Crystal	Space group	Case	measured	Theory	Result
RbMn4As3	R3m	-	-	r2SCAN+rVV10	net magnetic moment μ 0.00 Bohr magnetons per atom
iron sesquioxide	P-1	-	Fe2O3 (maghemite (γ)): saturation magnetisation = 0.54 T (298 K); Fe2O3 (α, corundum, R-3c): ordered moment = 5 μB (for Fe, approximate, neutron diffraction)	r2SCAN+U	max. atomic moment 3.97 μ_B; saturation magnetization 0.00 T; ferromagnetic stabilization energy relative to the lowest competing magnetic order -188.6 meV per magnetic atom
yavapaiite-type BaMo(PO4)2	-	-	-	HSE	computed smallest valence-to-conduction band separation at the same k-point 1.80 eV
Ba2Co2O5	C2/c	transition: Néel	-	r2SCAN linear response, Monte Carlo	Néel temperature from linear-response theory 479 K
Zn2AlSbTe2	Imm2	-	-	HSE	computed electronic band gap 2.25 eV
MoNiP	Pnma	-	-	r²SCAN	net magnetic moment μ 0.00 Bohr magnetons per atom
CaRhF7	P2_1	-	-	r²SCAN	net magnetic moment μ 0.00 Bohr magnetons per atom
KTcO(PO4)	C2/m	-	-	r²SCAN	atomic volume 12.4 A^3/atom
Pt2InSe3	P-3m1	-	-	HSE	computed electronic band gap 0.00 eV
NbN2	P21/c	-	-	r²SCAN	ρ_calc 6.99 g/cm³; energy relative to the most stable decomposition products 229 meV per atom; cohesive energy 6.06 eV atom⁻¹; DOS(EF) 0.06 per eV per atom
pilsenite (Bi4Te3)	R-3m	-	volume = 34.22 Å³/atom (diffraction)	rev-vdW-DF2	atomic volume 34.7 A^3/atom
LaGaAl	P-6m2	-	-	r²SCAN	atomic volume 24.7 A^3/atom
NaCoRuCl6	P312	-	-	r2SCAN+U+rVV10	max. atomic moment 2.67 μ_B; saturation magnetization 0.00 T
(H3O)SiH3F2	P1	-	-	r2SCAN+D4	computed electronic band gap 6.30 eV
Y2CF2	P-3m1	-	-	r²SCAN	atomic volume 14.7 A^3/atom
triberyllium dinitride	Ia-3	-	-	r2SCAN+rVV10	net magnetic moment μ 0.00 Bohr magnetons per atom
hexagonal LiZnSb	P63mc	-	density = 5.222 g/cm³ (GaGeLi type)	r2SCANh	computed smallest valence-to-conduction band separation at the same k-point 1.18 eV; ρ_calc 5.32 g/cm³; energy relative to the most stable decomposition products -50 meV per atom
Tl2GeF6	P-3m1	-	-	PBE0	computed electronic band gap 6.97 eV
Ac2ThO4Br2	I4/mmm	-	-	r2SCAN+rVV10	computed electronic band gap 4.73 eV
Ba2YMoO6	Immm	-	-	r2SCAN+U	ρ_calc 6.20 g/cm³; energy relative to the most stable decomposition products -34 meV per atom
CuCoO3	R-3	-	-	r2SCAN+rVV10	E_f -1.04 eV atom⁻¹
EuMg	Cmcm	-	-	GGA-PBE	net magnetic moment μ 0.00 Bohr magnetons per atom
GeCl	P-3m1	-	-	r2SCAN+rVV10	ρ_calc 3.21 g/cm³; energy relative to the most stable decomposition products 53 meV per atom; cohesive energy 3.36 eV atom⁻¹
KTi2F7	P4/m	-	-	r2SCAN+U	ρ_calc 2.83 g/cm³